AlNaGe (P4/nmm, no. 129) by GGA-PBEsol -> calculated VBM–CBM gap 0.00 eV
zinc-blende AlP (F-43m), -0.8% biaxial strain in the (110) plane by HSE06@PBE -> calculated VBM–CBM gap 2.21 eV [experiment: unstrained AlP (F-43m): band gap 2.5 eV]
AlB2-type scandium diboride by PET-MAD-S 1.6 (machine-learned potential) (remark: without LO-TO splitting) -> top zone-centre optical mode 706 cm⁻¹
B3As2Sb (I-4m2, no. 119) by GGA-PBEsol -> Debye temperature derived from elastic moduli 584.8 K
GaP (gallium monophosphide) by revPBE -> effective mass of electrons 0.32 m_0 [experiment: electron mass 0.25 m_e (n-type, cyclotron mass, B along [100], pulsed-field cyclotron resonance)]
B1 magnesium monosulfide, -1% biaxial strain in the (001) plane by MS2 -> average volume per atom 17.2 A^3/atom [experiment: unstrained MgS (Fm-3m): volume 17.61 Å³/atom (diffraction)]
Rb4ClF3 (Pm-3m, no. 221) by GGA-PBE -> average volume per atom 28.2 A^3/atom
CsCl-type PdMg (Pm-3m, no. 221) by optB88-vdW -> incompressibility 100 GPa
TiMo (Pm-3m) by GGA-PBE -> D(E) averaged from about 0.2 eV below to about 0.2 eV above E_F 1.679 states/eV per atom, mean Fermi velocity ⟨v_F⟩ 4.285 10⁵ m/s, polarization-averaged intraband plasma energy 8.623 eV, product of resistivity and electron mean free path, averaged over directions 3.657 10⁻¹⁶ Ω m²
zinc-blende BP (F-43m), -2.4% uniaxial strain along [111] by PET-OMat-S (machine-learned potential) -> average volume per atom 11.5 A^3/atom [experiment: unstrained BP (F-43m): volume 11.77 Å³/atom (diffraction)]
cristobalite-type BPO4 (I-4), at 1.5 GPa by GGA-PBEsol (remark: doubtful) -> c-axis lattice thermal conductivity at 300 K 47.54 W m⁻¹ K⁻¹
AlIn2P2As (I-4m2, no. 119) by GGA-PBEsol -> S-wave velocity of the polycrystalline material 2.743 km s⁻¹, Debye temperature derived from elastic moduli 313.9 K